Computed values

| Formula | Space group | System | Functional | Remark | Result | observed |
|---|---|---|---|---|---|---|
| zinc-blende aluminium antimonide | - | - | PBEsol | - | calculated lowest direct band-gap energy E_dir 1.398 eV | smallest direct gap 2.22 eV |
| Si₂CO₆ | C222 | - | PBE | without LO-TO splitting | ω_max(Γ) 1234 cm⁻¹ | - |
| CaPbF₄ | R3̄m | - | PBEsol | - | average electron effective mass 0.57 m0 | - |
| ordered VS₁.₅Se₀.₅ | P3m1 | - | PBE+D3(BJ) | - | magnetic moment per atom 0.26 μB/atom | - |
| Mn₃TeO₆ (trimanganese tellurate) | R3̄ | ε_biax = -2% in the (0001) plane | PBE | not the ground state | largest single-site spin moment (m_max) 4.451 μB; elastic strain energy 5.997 meV atom⁻¹; mean in-plane stress (negative in compression) -3.639 GPa | - |
| Ba₄Hf₃ZrS₁₂ | P1̄ | [001] axis strained uniaxially by -1% | r²SCAN | - | largest Ba–ligand distance in the first coordination shell 3.444 Å; average Poisson strain 0.275 % | - |
| Nb₂PtNiSi₂ | P2₁/m | - | SCAN | - | D(E) averaged from about 0.4 eV below to about 0.4 eV above EF 0.465 states/eV per atom | - |
| zinc-blende indium monoantimonide | - | +2% uniaxial deformation along [110], cell otherwise fixed | WC | - | calculated band gap Eg 0.00 eV | unstrained InSb (F-43m): band gap 0.16 eV |